First-principles data

Compound & Symmetry & System & Method & Lattice parameter a [Å] & Unit-cell edge length c [Å] & Density ρ [g/cm^3] & Mean nearest-neighbour (NN) spacing [Å] & Shortest Cu nearest-neighbour distance [Å] & Longest Cu–neighbour distance in the first coordination sphere [Å] & lab value \\
\hline
LaCuOSe & P4/nmm, #129 & (001)-plane biaxial strain: -0.8% & PBEsol & 3.985 & 8.725 & 7.131 & 2.415 & 2.480 & 2.480 & unstrained LaCuOSe (P4/nmm): a = 4.067, c = 8.797 Å (powder, X-ray diffraction) \\